{"formula": "tetragonal ZrSiO4 (zirconium silicate)", "sg": "P-4m2, tetragonal", "case": "pressurized to 5 GPa", "xc": "PET-OMat-S (machine-learned potential)", "volume per atom [Å^3/atom]": 10.1, "lab value": "ZrSiO4 (I41/amd) at ambient pressure: volume = 10.90 Å³/atom (diffraction)"}
{"formula": "rhombohedral SnSi6C5Ge2", "sg": "R3m, rhombohedral", "xc": "LDA", "remark": "doubtful: it includes the strain energy of another functional's geometry", "E_f [eV atom⁻¹]": 0.25}
{"formula": "hexagonal ZnTe (zinc telluride)", "sg": "P6_422, hexagonal", "xc": "GGA-PBE", "theoretical density [g/cm^3]": 6.068, "⟨d_NN⟩ [angstrom]": 2.707, "lattice parameter a [angstrom]": 4.336, "c [angstrom]": 9.731, "shortest distance between zinc and a neighbouring atom [angstrom]": 2.707, "lab value": "ZnTe (cubic, F-43m): density = 5.636 g/cm³ (single crystal, 298 K)"}
{"formula": "tetragonal bismuth oxyiodide", "sg": "P4/nmm, tetragonal", "xc": "LDA (VWN)+SOC", "calculated band gap E_g [eV]": 1.22, "lab value": "band gap = 1.89 eV"}
{"formula": "LaCeH6", "sg": "R-3m", "xc": "GGA-PBE", "lattice parameter a [angstrom]": 3.887, "c [angstrom]": 19.09, "theoretical density [g/cm^3]": 5.686, "⟨d_NN⟩ [angstrom]": 2.357, "shortest Ce nearest-neighbour distance [angstrom]": 2.359, "longest Ce–X distance (X = first-shell neighbor) [angstrom]": 2.372}
{"formula": "Ni (nickel)", "xc": "r²SCAN", "volume per atom [Å^3/atom]": 10.5, "lab value": "volume = 10.94 Å³/atom (diffraction)"}
{"formula": "orthorhombic Ta5NbC6", "sg": "Cmmm, orthorhombic", "xc": "GGA-PBE", "volume per atom [Å^3/atom]": 11.2}
{"formula": "orthorhombic ordered NiGe0.5Si0.5", "sg": "Pmc2_1, orthorhombic", "xc": "GGA-PBE", "volume per atom [Å^3/atom]": 13.0}
{"formula": "orthorhombic MnPtTe2", "sg": "Pmma, orthorhombic", "case": "uniaxially strained by -1% along [100]", "xc": "GGA-PBEsol", "mean density of states in a window of roughly ±0.2 eV centred on E_F [states/eV per atom]": 0.722, "spin polarization ratio near the Fermi energy [%]": -16.75, "maximum site-projected spin moment [Bohr magnetons]": 3.077, "E(ε) − E(0) [meV atom⁻¹]": 0.846, "uniaxial tensile stress (negative in compression) [GPa]": -1.185}
{"formula": "tetragonal CdAl2O4 (cadmium aluminate)", "sg": "I-4, tetragonal", "case": "pressurized to 4 GPa", "xc": "GGA-PBEsol", "remark": "doubtful", "harmonic average of the effective mass of holes over crystal directions [m_0]": 8.531}
{"formula": "TaGeC2", "sg": "P3m1", "xc": "PET-OMat-S (machine-learned potential)", "elastic tensor component C44 [GPa]": 48.35, "Poisson's ratio ν_H in the Hill approximation": 0.317, "polycrystalline P-wave velocity [km s⁻¹]": 5.629, "S-wave velocity of the polycrystalline material [km s⁻¹]": 2.913, "θ_D^el [K]": 409.9}
{"formula": "PbCdSe2", "sg": "P3m1", "xc": "PET-OMAD-S (machine-learned potential)", "remark": "without LO-TO splitting", "highest optical phonon frequency at Γ [1/cm]": 178}
{"formula": "trigonal AlTiO3", "sg": "P3m1, trigonal", "case": "pressurized to 4.5 GPa", "xc": "HSE06", "maximum site-projected spin moment [Bohr magnetons]": 0.840}
{"formula": "orthorhombic Zr2CrSi6", "sg": "C222, orthorhombic", "case": "at the lattice parameters of Ti2CrSi6", "xc": "GGA-PBE", "⟨d_NN⟩ [angstrom]": 2.470, "⟨d_NN⟩ (Zr site, 10-fold coordination) [angstrom]": 2.651}
{"formula": "orthorhombic ordered Sn0.25Si0.75O2", "sg": "Cmmm, orthorhombic", "xc": "GGA-PBEsol", "remark": "doubtful: it includes the strain energy of another functional's geometry", "ΔE relative to the Immm configuration [meV atom⁻¹]": -13.76}
{"formula": "ScYO3", "sg": "P3m1", "xc": "GGA-PBE", "volume per atom [Å^3/atom]": 12.6}
{"formula": "rhombohedral Pb2ZrTiO6 (PZT 50/50)", "sg": "R3m, rhombohedral", "xc": "MACE-MPA-0+D3(BJ) (machine-learned potential)", "E_f [eV atom⁻¹]": -2.57}
{"formula": "lautite (CuAsS)", "xc": "GGA-PBE", "mean density of states in a window of roughly ±0.4 eV centred on E_F [states/eV per atom]": 0.106}
{"formula": "WReS2Se2", "sg": "Pm", "case": "+4.5% biaxial strain in the (001) plane, other dimensions held", "xc": "LDA", "remark": "doubtful: the average over energy may be far from the value at the Fermi level itself, and can even change the other way", "mean density of states in a window of roughly ±0.4 eV centred on E_F [states/eV per atom]": 0.427}
{"formula": "Ga4PAsSb2", "sg": "P3m1", "case": "on the lattice of In4PAsSb2", "xc": "GGA-PBEsol", "bulk modulus B [GPa]": 18}
{"formula": "monoclinic ordered Hf0.25Ti0.75O2", "sg": "Pm, monoclinic", "case": "-2% isotropic strain within the (001) plane", "xc": "GGA-PBEsol", "longest Hf–X distance (X = first-shell neighbor) [angstrom]": 2.121, "strain perpendicular to the (001) plane [%]": 2.448}
{"formula": "monoclinic TaNbAsP", "sg": "Pc, monoclinic", "xc": "PET-OMat-S (machine-learned potential)", "E_f [eV atom⁻¹]": -0.75}
{"formula": "cubic LiBaPrTeO6", "sg": "F-43m, cubic", "xc": "r²SCAN", "E_f [eV atom⁻¹]": -2.42}
{"formula": "trigonal HgMg2SeTe2", "sg": "P3m1, trigonal", "case": "+2.4% isotropic strain within the (0001) plane", "xc": "GW (G0W0 from PBE)", "calculated band gap E_g [eV]": 0.82}
{"formula": "monoclinic Mn2PBr", "sg": "Cm, monoclinic", "case": "uniaxially strained by +2% along [100]", "xc": "r²SCAN", "magnetization M [Bohr magnetons per atom]": 0.00}
{"formula": "AlGaZnO4", "sg": "R3m", "xc": "HSE06", "calculated lowest direct bandgap [eV]": 3.771}
{"formula": "orthorhombic HfWSi4", "sg": "F222, orthorhombic", "xc": "GGA-PBEsol", "E_f [eV atom⁻¹]": -0.46}
{"formula": "tetragonal ZrS2 (zirconium disulfide)", "sg": "P4_2/nmc, tetragonal", "xc": "GW (G0W0 from PBE)", "calculated band gap E_g [eV]": 1.53, "lab value": "ZrS2 (phase not stated): band gap = 1.7 eV (bulk)"}
{"formula": "orthorhombic Ir2NiRuAl4", "sg": "Cmmm, orthorhombic", "xc": "SevenNet-0 (machine-learned potential)", "E_f [eV atom⁻¹]": -0.86}
{"formula": "orthorhombic Sr2Cu2SiGe", "sg": "Pmm2, orthorhombic", "case": "(001) plane strained biaxially by +2%, remaining dimensions unchanged", "xc": "PET-MAD-S 1.6 (machine-learned potential)", "E(ε) − E(0) [meV atom⁻¹]": 7.195, "average in-plane stress (tensile positive) [GPa]": 2.414}
{"formula": "trigonal ordered AlP0.5Sb0.5", "sg": "P3m1, trigonal", "case": "uniaxial ε_[11-20] = -3%, ε_⊥ = 0", "xc": "GGA-PBEsol", "remark": "without LO-TO splitting", "highest optical phonon frequency at Γ [1/cm]": 424}
{"formula": "Zn6SeTe5", "sg": "P3m1", "case": "+2% uniaxial strain along [1-100]", "xc": "GGA-PBEsol", "volume per atom [Å^3/atom]": 27.3}